Compound & Space group & Case & Theory & Remark & Result & lab value \\
\hline
cubic intermetallic MgTlBi & #216 & - & WC & - & lowest Γ-point phonon frequency excluding acoustic modes (imaginary reported as negative) 57.49 cm⁻¹ & - \\
KLiCdS2 & P2/c & - & DFT-LDA & - & effective mass of electrons 0.26 m_e & - \\
tetragonal intermetallic TaRhAu$_2$ & #123 & - & HSE06 hybrid DFT & - & electronic density of states near the Fermi level (within about 0.2 eV) 0.847 states/eV per atom; average band velocity magnitude at E$_F$ 3.421 10⁵ m/s & - \\
Ga6Se5S & P3m1 & at 1.5 GPa & DFT-LDA & - & volume per atom 22.2 Å3/atom & - \\
monoclinic GeBiTe$_2$Se & #5 & +1% biaxial strain parallel to (001) & BEEF-vdW & - & lowest Γ-point phonon frequency excluding acoustic modes (imaginary reported as negative) 23.79 cm⁻¹ & - \\
rhombohedral intermetallic LaPdGaZn & #160 & - & HSE06 hybrid DFT & - & calculated energy gap 0.00 eV & - \\
orthorhombic ordered Ga$_{0.5}$Al$_{0.5}$Se & #62 & at the lattice parameters of GaAlTe$_2$ & r2SCAN meta-GGA & - & average nearest-neighbour interatomic distance 2.557 angstrom; average distance from the Se site to its first coordination shell 2.610 angstrom & - \\
trigonal sodium lithium scandium phosphide NaLi$_2$ScP$_2$ & #164 & - & PET-OMat-S+D3(BJ) (machine-learned potential) & - & modulus of rigidity (Hill average) 51.41 GPa; E$_{Hill}$ 116.3 GPa; elastic constant C$_{11}$ 150.6 GPa; elastic constant C$_{12}$ 26.66 GPa; elastic constant C$_{13}$ 25.41 GPa; elastic constant C$_{33}$ 60.30 GPa & - \\
hexagonal Sc$_2$PBi & #194 & pressure: 1.5 GPa & MACE-MPA-0 (machine-learned potential) & without LO-TO splitting & top zone-centre optical mode 330 cm⁻¹ & - \\
orthorhombic copper iridium tin sulfide CuIrSnS$_4$ & #74 & - & DFT (PBEsol) & - & incompressibility 98 GPa & - \\
cubic ZrNH & #216 & - & SevenNet-0 (machine-learned potential) & without LO-TO splitting & top zone-centre optical mode 955 cm⁻¹ & - \\
CaClI & C2/m & +1.5% uniaxial strain along [001] & HSE06+D3 & - & calculated energy gap 5.36 eV & - \\
1T-PdSe$_2$ & - & pressure: 20 GPa & DFT (PBEsol) & - & lattice parameter a 3.606 angstrom; unit cell dimension c 4.348 angstrom; density ρ 8.964 g cm⁻³; average nearest-neighbour interatomic distance 2.441 angstrom; minimum first-shell distance around Pd 2.441 angstrom; longest center-to-vertex distance in the Pd coordination polyhedron 2.441 angstrom & PdSe2 (distorted pyrite-type orthorhombic, Pbca) at ambient pressure: density 6.77 g/cm³ \\
cubic Ra$_2$MgSeO$_6$ & #225 & - & r2SCAN meta-GGA & - & density ρ 8.059 g cm⁻³; average nearest-neighbour interatomic distance 2.091 angstrom; lattice parameter a 8.127 angstrom; mean bond length between the Mg site and its 6 nearest neighbours 2.216 angstrom & - \\
tetragonal ordered InAs$_{0.5}$Sb$_{0.5}$ & #115 & - & DFT (PBEsol) & - & volume per atom 31.4 Å3/atom & - \\
tetragonal intermetallic Sc$_4$HfTiIn$_6$ & #139 & ε$_{biax}$ = +2.25% in the (001) plane, all other strains zero & PBEsol+DMFT & - & calculated energy gap 0.00 eV & - \\
cubic intermetallic SrPdCd$_4$ & #216 & - & SevenNet-0 (machine-learned potential) & - & lowest Γ-point phonon frequency excluding acoustic modes (imaginary reported as negative) -33.93 cm⁻¹ & - \\
hexagonal ordered GaSe$_{0.75}$S$_{0.25}$ & #186 & +2.4% biaxial strain parallel to (0001) & rVV10 & without LO-TO splitting & top zone-centre optical mode 291 cm⁻¹ & unstrained GaSe0.75S0.25 (alloy, P-6m2): highest zone-centre phonon 324.9 cm⁻¹ (300 K, Raman scattering) \\
trigonal Ti$_2$CN & #156 & - & N12 & - & volume per atom 9.4 Å3/atom & - \\
tetragonal GaAl$_2$P$_2$As & #119 & +1.5% strain applied along the [110] axis & GFN1-xTB (tight binding) & - & ΔE vs. the undeformed cell 0.993 meV atom⁻¹; uniaxial stress (+ tensile, − compressive) 0.991 GPa & - \\
monoclinic BaAg$_2$SnS$_2$Te$_2$ & #5 & - & HSE06 hybrid DFT & - & formation energy per atom -0.76 eV atom⁻¹ & - \\
monoclinic RbTlPdF$_3$Br & #6 & - & vdW-DF & - & volume per atom 24.8 Å3/atom & - \\
2H-SnS$_2$ & #164 & +1.6% strain applied along the [11-20] axis & HSE06+D3(BJ) & - & volume per atom 21.8 Å3/atom & - \\
cubic intermetallic MgZrIrGa & #216 & - & DFT (PBEsol) & - & volume per atom 16.2 Å3/atom & - \\